First-principles data

[r2SCAN] titanium cobalt silicide (TiCoSi) [Pnma], uniaxial strain ε = -2% along [100]: a = 5.977 Å, unit-cell edge length b = 3.713 Å, c-axis lattice parameter = 6.853 Å, ρ = 5.891 g/cm3, average distance from each atom to its closest neighbor = 2.370 Å, shortest center-to-vertex distance in the Ti coordination polyhedron = 2.591 Å [measured: TiCoSi (Pnma): a = 6.1 Å (powder, Guinier X-ray diffraction, on the paper's own axes)]
[r2SCAN] tantalum molybdenum boride (TaMo₂B₂) [P4/mbm]: a = 6.091 Å, c-axis lattice parameter = 3.174 Å, ρ = 11.13 g/cm3, average distance from each atom to its closest neighbor = 2.208 Å, shortest center-to-vertex distance in the Mo coordination polyhedron = 2.383 Å, distance from Mo to its farthest first-shell neighbor = 2.440 Å
[r2SCAN] Au₂Co₂TeO₆ [C2/m], biaxially strained by +1.5% in the (010) plane: a = 5.429 Å, unit-cell edge length b = 9.177 Å, c-axis lattice parameter = 6.431 Å, ρ = 7.852 g/cm3, average distance from each atom to its closest neighbor = 1.993 Å, shortest center-to-vertex distance in the Te coordination polyhedron = 1.915 Å
[r2SCAN] lanthanum ruthenium lead silicide (LaRuPbSi) [P2₁/m]: a = 4.557 Å, unit-cell edge length b = 4.416 Å, c-axis lattice parameter = 9.104 Å, ρ = 8.789 g/cm3, average distance from each atom to its closest neighbor = 2.640 Å, conventional unit cell angle β = 101.4 °